Simulation summary

Crystal, Symmetry, Functional, Remark, Result, experimental value
ε-tantalum mononitride, "P-62m, #189", PBEsol, -, density of states within about 0.4 eV of the Fermi level 0.120 states/eV per atom, -
RhAsSe, "Pca21, #29", DD-RSH-CAM+SOC, -, computed band gap 1.3 eV, -
In4Ga2As3Sb3, "P3m1, #156", r²SCAN, -, volume 30 Å³/atom, -
CaCu, "Cmcm, #63", SevenNet-l3i5 (machine-learned potential), without LO-TO splitting, highest zone-center phonon frequency 187 cm-1, -
Cs2Ag2SeTe, "P-6m2, #187", SCAN+rVV10, -, volume 34 Å³/atom, -
Mn4ZnAl, "Cmmm, #65", PET-OMat-S (machine-learned potential), -, volume 12 Å³/atom, -
Zn2Pt5Cu, "I4/mmm, #139", rVV10, -, formation energy -0.3 eV/atom, -
FrGaS2, C2/c, r²SCAN, -, volume 33 Å³/atom, -
MnRhF6, R-3, PET-OMat-S (machine-learned potential), not the ground state, lowest optical phonon at the zone centre (negative if imaginary) 107.8 cm⁻¹, -
SrCuF4, "I4/mcm, #140", SevenNet-l3i5 (machine-learned potential), -, volume 15 Å³/atom, volume = 14.16 Å³/atom (diffraction)
La3Tl2Ga, "P-3m1, #164", PET-MAD-S 1.6 (machine-learned potential), -, shear modulus (Hill average) 6.85 GPa; Young's modulus (Hill average) 19.62 GPa; elastic constant C11 65.82 GPa; elastic constant C12 49.49 GPa; elastic constant C13 31.09 GPa; elastic constant C33 77.92 GPa, -
Ti2RhPtSi2, "P-6m2, #187", r²SCAN, -, density of states within about 0.2 eV of the Fermi level 0.630 states/eV per atom; shear modulus (Hill average) 65.69 GPa; Young's modulus (Hill average) 177.6 GPa; elastic constant C11 354.5 GPa; elastic constant C12 177.2 GPa; elastic constant C13 134.1 GPa, -
Ga4P3Bi, "P-43m, #215", HSE06, -, computed band gap 0.7 eV, -
CoAsTe, "Pmn21, #31", HSE06, doubtful: it includes the strain energy of another functional's geometry, formation energy -0.3 eV/atom, -
Sc3InO4Cl2Br2, Fmm2, r2SCAN+rVV10, doubtful: it includes the strain energy of another functional's geometry, energy of mixing from Sc2O2ClBr and In2O2ClBr in the Pmm2 structure 18.41 meV/atom, -
Gd2CoIr5Pt4, "Immm, #71", MACE-MPA-0 (machine-learned potential), -, volume 18 Å³/atom, -